Formula  Symmetry  System  Method  Remark  Result  observed
trigonal C2 Hf2 N1 Zr1  P-3m1, No. 164  -  SevenNet-l3i5 (machine-learned potential)  -  frequency of the lowest Γ-point optical mode (negative values denote imaginary frequencies) 92.35 1/cm  -
NaCl-type titanium monoboride  -  -  optB88-vdW  -  density of states N(E) averaged over approximately E_F ± 0.2 eV 0.616 states/eV per atom; mean Fermi velocity ⟨v_F⟩ 5.709 10⁵ m/s; G_VRH 81.50 GPa; polycrystalline Young's modulus (Hill) 211.3 GPa; elastic stiffness coefficient c11 405.8 GPa; elastic stiffness coefficient c12 56.81 GPa  TiB (phase not stated): Young's modulus 371 GPa (reinforcing phase in titanium alloy)
rhombohedral C1 Hf2 P1  R3m, No. 160  -  DFT (PBEsol)  -  frequency of the lowest Γ-point optical mode (negative values denote imaginary frequencies) 54.47 1/cm  -
ZrS  P4/nmm  +4.5% shear strain between [100] and [001]  PET-OMat-S (machine-learned potential)  -  strain energy 1.231 meV/atom; shear stress 0.637 GPa  -
BaZn  Pm-3m  -  r2SCAN meta-GGA  -  density of states N(E) averaged over approximately E_F ± 0.2 eV 0.740 states/eV per atom; mean Fermi velocity ⟨v_F⟩ 6.335 10⁵ m/s; direction-averaged Drude plasma frequency 4.957 eV; ρ × λ (directional average) 13.64 10⁻¹⁶ Ω m²  -
cubic dirubidium selenide  -  -  r2SCAN meta-GGA  -  length of lattice vector a 8.052 Å; theoretical density 3.179 g cm⁻³; mean nearest-neighbour (NN) spacing 3.487 Å; shortest center-to-vertex distance in the Rb coordination polyhedron 3.487 Å; longest Rb bond length in the first coordination shell 3.487 Å  a = 8.019 Å (diffraction), density 3.22 g/cm³
orthorhombic Al1 In2 N3  Imm2, No. 44  keeping the Ga2AlN3 lattice  DFT (PBEsol)  doubtful  harmonic average of the effective mass of holes over crystal directions 0.407 m0  -
Be  P63/mmc  +2.4% uniaxial strain along [0001]  DFT-LDA  -  c-axis resistivity scaling figure of merit (ρ_0λ) 29.26 10⁻¹⁶ Ω m²  -
rhombohedral B1 Ga1 P2  R3m, No. 160  +1.5% [11-20] uniaxial strain  DFT (PBE)  -  mean atomic volume 16.3 Å³ per atom  -
TiWC  P3m1  -  DFT (PBE)  -  formation energy from the elements -0.50 eV atom⁻¹  -
2H-gallium(III) phosphide  -  -  DFT (PBE)  -  harmonic average of the effective mass of holes over crystal directions 0.266 m0  GaP (F-43m): hole mass 0.6 m_e (single value)
TiVC2  P-4m2  on the lattice of TiSiC2  WC  -  density of states N(E) averaged over approximately E_F ± 0.2 eV 0.467 states/eV per atom; mean Fermi velocity ⟨v_F⟩ 3.916 10⁵ m/s  -
hexagonal ordered Si0.5Ge0.5  P-6m2, No. 187  -  DFT (PBEsol)  -  elastic stiffness coefficient c33 188.0 GPa; elastic stiffness coefficient c44 43.76 GPa; VRH Poisson's ratio 0.220; empirically predicted hardness H_V 8.485 GPa; longitudinal sound velocity v_l (polycrystalline) 6.303 km s⁻¹; shear sound speed (polycrystalline) 3.779 km s⁻¹  -
C15 LaNi2  Fd-3m  -  DFT-LDA  -  K_0 130 GPa  -
aluminium arsenide  -  (110) in-plane biaxial strain of -1.6%  GFN1-xTB (tight binding)  -  mean atomic volume 21.3 Å³ per atom  unstrained AlAs (F-43m): volume 22.67 Å³/atom (diffraction)
NaYSe2  R-3m  -  DFT (PBEsol)  -  calculated E_g 1.72 eV  -
In2NSb  P-4m2  -  DFT (PBEsol)  doubtful: the cell is unstable against strain in DFT  elastic stiffness coefficient c11 36.73 GPa; elastic stiffness coefficient c12 99.08 GPa; elastic stiffness coefficient c13 67.16 GPa; elastic stiffness coefficient c33 77.79 GPa; elastic stiffness coefficient c44 11.83 GPa  -
2H-carborundum  -  initial structure: wurtzite  GFN1-xTB (tight binding)  -  total energy per atom referenced to the zinc-blende (B3) structure 40.90 meV/atom  -
MgZnO2  P3m1  +1.5% biaxial strain in the (0001) plane  DFT-LDA  -  strain energy 3.177 meV/atom; average of the two in-plane principal stresses (tension taken as positive) 2.583 GPa  -
B3 zinc(II) oxide  -  (001) in-plane biaxial strain of -1%  DFT (PBEsol)  -  harmonic average of the effective mass of holes over crystal directions 0.341 m0; G_VRH 38.10 GPa; polycrystalline Young's modulus (Hill) 105.4 GPa; strain energy 0.951 meV/atom; average of the two in-plane principal stresses (tension taken as positive) -0.949 GPa  unstrained ZnO (P63mc): shear modulus 45.6 GPa (polycrystal, 298 K, density 5700 kg/m3, read from graph), Young's modulus 123.5 GPa (polycrystal, 298 K); unstrained ZnO (wurtzite, P63mc): hole mass 0.59 m_e (single value)
θ-tantalum mononitride  -  +1.5% [0001] uniaxial strain  r2SCAN+SOC  -  density of states N(E) averaged over approximately E_F ± 0.2 eV 0.017 states/eV per atom; strain energy 5.993 meV/atom; tension-positive uniaxial stress 11.80 GPa  -
Heusler LuPd2In  Fm-3m  -  DFT (PBEsol)  -  density of states N(E) averaged over approximately E_F ± 0.2 eV 0.458 states/eV per atom; mean Fermi velocity ⟨v_F⟩ 7.384 10⁵ m/s; G_VRH 40.27 GPa; polycrystalline Young's modulus (Hill) 109.3 GPa; elastic stiffness coefficient c11 157.8 GPa; elastic stiffness coefficient c12 112.3 GPa  -
tetragonal Mo2 Nb1  I4/mmm, No. 139  -  PET-OMAD-S (machine-learned potential)  -  mean atomic volume 16.0 Å³ per atom  -
BeZnSTe  R3m  -  DFT (PBEsol)  without LO-TO splitting  highest Γ-point phonon frequency 472 1/cm  -
TaV  Pm-3m  -  DFT (PBEsol)  -  K_0 202 GPa  -
tetragonal ordered WGe0.5Si1.5  P4mm, No. 99  -  r2SCAN meta-GGA  -  formation energy from the elements -0.18 eV atom⁻¹  -
tetragonal Al1 Cu1 Rh2  P4/mmm, No. 123  -  DFT (PBEsol)  -  formation energy from the elements -0.52 eV atom⁻¹  -
CsCl-type ruthenium monoaluminide  -  (001)-plane biaxial strain: -3%, cell clamped out of plane  r2SCAN meta-GGA  -  basal-plane ρλ 5.284 10⁻¹⁶ Ω m²; c-axis resistivity scaling figure of merit (ρ_0λ) 5.436 10⁻¹⁶ Ω m²; strain energy 41.05 meV/atom; average of the two in-plane principal stresses (tension taken as positive) -17.79 GPa  -
monoclinic B2 N1 P1  Cm, No. 8  -  DFT (PBE)  doubtful: it includes the strain energy of another functional's geometry  formation energy from the elements -0.29 eV atom⁻¹  -
trigonal Al1 Ca1 H1 Si1  P3m1, No. 156  (0001) in-plane biaxial strain of -2%  revPBE+D3(BJ)  -  harmonic average of the effective mass of holes over crystal directions 0.277 m0; strain energy 8.381 meV/atom; average of the two in-plane principal stresses (tension taken as positive) -4.245 GPa  -
hcp yttrium  P63/mmc, No. 194  -  r2SCAN meta-GGA  -  mean Fermi velocity ⟨v_F⟩ 2.855 10⁵ m/s; direction-averaged Drude plasma frequency 3.921 eV; in-plane Drude plasma frequency 3.221 eV; Drude plasma energy ħω_p along the c axis 5.036 eV; ρ × λ (directional average) 10.75 10⁻¹⁶ Ω m²; basal-plane ρλ 16.36 10⁻¹⁶ Ω m²  -
rock salt lead(II) selenide  -  +3% [001] uniaxial strain  GW (G₀W₀@PBEsol)  -  calculated E_g 0.64 eV  unstrained PbSe (halite, Fm-3m): band gap 0.26 eV (298 K)